Calculated properties

Task: estimate the revPBE result for PdErSb in #216.
Answer: atomic volume 24 Å^3/atom

In experiments on AuSn (P63/mmc), the volume is 22.35 Å³/atom (diffraction).
Task: estimate the LAK result for δ-AuSn in P63/mmc.
Answer: atomic volume 25 Å^3/atom

Task: estimate the PBE result for Hg3AsS4Br in #186.
Answer: atomic volume 28 Å^3/atom

Task: estimate the r2SCAN result for Al3SrLiN4 in #2.
Answer: atomic volume 11 Å^3/atom

Q: What does PBE give for Cs2PdSe8 in I41/acd?
A: The atomic volume is 36 Å^3/atom.

Task: estimate the revPBE+D3 result for YbB6 in #221.
Answer: atomic volume 10 Å^3/atom

Task: estimate the PBE result for GaTi2N in #194.
Answer: atomic volume 13 Å^3/atom

Q: What does revPBE give for CrOCl in #59 (remark: it relaxed far from the starting structure)?
A: The atomic volume is 21 Å^3/atom.